DFT results

crystal, symmetry, case, observed, functional, remark, result
TaIrCoNi, I-4m2, -, -, PBEsol, -, V/N 13 Å³/atom
beta-TaNO, P2_1/c, -, -, LDA, -, formation energy -2.3 eV atom⁻¹
La5LuBi2O6, Cm, -, -, r2SCAN, -, m_e* 1.43 m₀
MnNi3Ga2, P-3m1, -, -, LDA, -, density of states within about 0.2 eV of the Fermi energy 0.603 states/eV per atom; electron spin polarization in an energy window around E_F -26.09 %; largest atomic spin magnetic moment 3.332 μ_B
chalcopyrite CuAlS2, I-42d, +3% biaxial strain in the (110) plane, "unstrained CuAlS2 (I-42d): highest zone-centre phonon 446 cm⁻¹ (single crystal, 300 K, Raman scattering)", PET-OMAD-S (machine-learned potential), without LO-TO splitting, top zone-centre optical mode 412 1/cm
KAgZn3O4, Cm, -, -, HSE06, -, mean interatomic distance between oxygen and its 2 nearest neighbouring atoms 1.967 angstrom
SeO2, P42/mbc, -3% biaxial strain in the (001) plane, -, vdW-DF-cx, -, computed minimum direct band gap 3.800 eV
Ni5Al3, Cmmm, -, -, r²SCAN+rVV10, -, computed energy band gap 0.0 eV
AlBAs2, P-4m2, +1.6% uniaxial strain along [001], -, LDA, -, E(ε) − E(0) 2.174 meV atom⁻¹; tension-positive uniaxial stress 2.596 GPa
InGaB2N4, I-42m, -, -, r2SCAN, -, static k value 14
Rb2KTlI4, P2/m, -, -, PBEsol, without LO-TO splitting, top zone-centre optical mode 108 1/cm
InSbGeSe4, R3m, -, -, r²SCAN+rVV10, without LO-TO splitting, top zone-centre optical mode 211 1/cm
LuLaO2, R-3m, -, -, SevenNet-l3i5 (machine-learned potential), -, formation energy -2.9 eV atom⁻¹
HfPd2Al, P6_3/mmc, -, -, PBEsol, -, bulk elastic modulus 170 GPa
CrSe2, Pa-3, -, -, HSE06, -, V/N 19 Å³/atom
Ag2ZnSiO4, Pc, -1.5% biaxial strain in the (001) plane, -, r2SCAN, -, E(ε) − E(0) 1.922 meV atom⁻¹; average in-plane stress (tensile positive) -1.557 GPa